First-principles data

Within DFT (PBEsol), Ca2Mg3Pd2 [C2/m] (+1% biaxial strain in the (001) plane) is found to have an average volume per atom of 22.5 Å³/atom.
Within DFT (PBEsol), CuIn2 [Fm-3m] is found to have a density of states N(E) averaged over approximately EF ± 0.2 eV of 0.333 states/eV per atom, an avg. Fermi velocity vF of 12.83 10⁵ m/s, a Drude ħω_p (rms average over x, y and z) of 8.506 eV and a (ρλ)_avg over directions of 8.914 10⁻¹⁶ Ω m².
Ru3As7P5 [P1] (+1% uniaxial strain along [010]) was studied in HSE06 hybrid DFT, where its theoretical E_gap equals 1.44 eV.
silver copper sulfide [P6_3/mmc] was studied in DFT (PBEsol), where its density of states N(E) averaged over approximately EF ± 0.2 eV equals 0.043 states/eV per atom.
Mo2WRu3Ni6 [C2/m] was studied in vdW-DF (remark: doubtful: it includes the strain energy of another functional's geometry), where its mixing energy relative to WRuNi2 and MoRuNi2 in the P4/mmm structure equals -0.335 meV/atom.
When ScVO4 (I41/amd) is measured, the optical gap is 3.49 eV (77 K, lowest band of the luminescence excitation spectrum). scheelite-type ScVO4 [I41/a] was studied in GW (G₀W₀@r²SCAN), where its theoretical E_gap equals 4.08 eV.
Within DFT (PBEsol), KC2O2 [C2/m] (on the lattice of RbC2O2) is found to have an average nearest-neighbour interatomic distance of 1.576 angstrom and a ⟨dNN⟩ (K site, 6-fold coordination) of 2.886 angstrom.
Within SOGGA, MgBe2ZnS4 [P-42m] (+1% biaxial strain in the (001) plane) (remark: without LO-TO splitting) is found to have a top zone-centre optical mode of 555 1/cm.
NaCl-type scandium monoselenide (+0.75% biaxial strain in the (110) plane) was studied in DFT (PBEsol) (remark: without LO-TO splitting), where its top zone-centre optical mode equals 246 1/cm.
SrZn5 [P6/mmm] was studied in HSE06 hybrid DFT, where its E_f equals -0.19 eV/atom.
Within DFT (PBEsol), InGa5B2Sb8 [R3m] (-2% uniaxial strain along [11-20]) is found to have a lowest zone-center optical phonon frequency (negative if imaginary) of 22.30 1/cm.
Within r2SCAN meta-GGA, ZrTaSi [I4/mmm] is found to have a c-axis resistivity–mean free path product of 20.52 10⁻¹⁶ Ω m² and an energy difference ΔE with respect to the P4/nmm phase of -3.56 meV/atom.